## silver indium aluminum selenide Ag₂InAlSe₄ (No. 82), (100) slab, 12.0 Å film
DFT (PBEsol) results
surface energy: 0.59 J/m²

## PtS (P42/mmc), neutral S vacancy, under -0.75% of biaxial strain in the (001) plane, 32-atom cell, S-rich
DFT (PBEsol) results
formation energy: 3.68 eV

## delta′-Ti₂N (110) (No. 141), 4.4 Å film
DFT (PBE) results
density of states within about 0.2 eV of the Fermi level: 1.312 states/eV per atom

## 3R-InCuO₂ (112̄0), 6.7 Å film
r2SCAN meta-GGA results
ionization energy: 4.65 eV

## NbTaC2 (P4/mmm)
revPBE results
density of states within about 0.2 eV of the Fermi level: 0.335 states/eV per atom
mean Fermi velocity: 8.673 10⁵ m/s

## epsilon-InSe (P-6m2), neutral O interstitial, 32-atom cell
PBEsol+D3 results
theoretical widest gap near the Fermi level: 0.334 eV
theoretical gap between filled and empty levels: 0.334 eV
experiment: undoped InSe (P-6m2): band gap 1.31 eV (4 K, near-band-edge photoluminescence peak)

## rutile ZnF2 (P42/mnm), (110) surface, 6.8 Å film
PET-OMAD-S (machine-learned potential) results
surface energy: 0.43 J/m²

## rock salt ZrN (No. 225)
PW91 results
remark: doubtful: the k-mesh, or the interpolation on it, may be too coarse
density of states within about 0.4 eV of the Fermi level: 0.316 states/eV per atom

## tantalum vanadium carbide Ta₂VC₃ (No. 71), (001) slab, 4.6 Å film
DFT (PBE) results
work function: 4.27 eV

## InAlGa₂Y₂N₆ (No. 1)
PET-MAD-S 1.6+D3(BJ) (machine-learned potential) results
formation energy: -1.12 eV per atom

## HfSeS (No. 12)
PBE+D3(BJ) results
volume: 22.9 Å³ per atom

## L11 CuNi (112̄0) (No. 166), 4.9 Å film
DFT (PBE) results
remark: doubtful: it includes the strain energy of another functional's geometry
surface energy: 2.03 J/m²

## ilmenite SnMgO₃ (0001), 4.7 Å film
DFT (PBEsol) results
mean distance to the nearest neighbour: 1.940 Å
distance between the film's outermost nuclei: 3.129 Å
shortest distance between two atoms: 1.908 Å

## indium aluminum arsenide InAl₅As₆ (No. 156)
DFT (PBEsol) results
remark: doubtful
lattice constant c: 20.02 Å

## 4H-SiC, Al(Si) center (site 2 of 2), 1 in 16
PET-OMat-S+D3(BJ) (machine-learned potential) results
substitution energy: 1.63 eV

## NaLiAsPN4 (I-4), neutral P-on-Li antisite, 32-atom cell, from the pure elements
DFT (PBE) results
remark: doubtful: it includes the strain energy of another functional's geometry
formation energy: 5.58 eV

## titanium molybdenum silicide TiMoSi₂ (No. 31), (100) slab, 5.9 Å film
DFT (PBEsol) results
mean distance to the nearest neighbour: 2.441 Å
distance between the film's outermost nuclei: 4.131 Å
shortest distance between two atoms: 2.406 Å

## AgLi₃Cl₃Br (No. 107)
DFT (PBE) results
formation energy: -1.43 eV per atom

## lead bromide PbBr₂, free-standing 2D crystal
PET-OMAD-S (machine-learned potential) results
mean in-plane Young's modulus of the sheet: 12.52 N/m

## scandium indium aluminum nitride ScInAlN₃ (No. 9), Zn(Al) center, 1 in 6
r2SCAN meta-GGA results
net spin moment of the cell: 1 μB
largest spin moment on one atom: 0.316 μB

## magnesium cadmium zinc sulfide MgCd₂ZnS₄ (No. 38)
MACE-MPA-0 (machine-learned potential) results
volume: 25.2 Å³ per atom

## rock salt ScSb (001) (No. 225), 11.5 Å film
PET-OMat-S (machine-learned potential) results
surface energy: 0.51 J/m²

## rubidium gold iodide RbAuI₃ (No. 12), (100) slab, 17.6 Å film
r2SCAN meta-GGA results
mean distance to the nearest neighbour: 2.857 Å
distance between the film's outermost nuclei: 17.35 Å
shortest distance between two atoms: 2.591 Å

## cerium iron silicide CeFeSi (No. 129), (100) slab, 8.0 Å film
CHGNet 0.3.0 (machine-learned potential) results
surface energy: 0.86 J/m²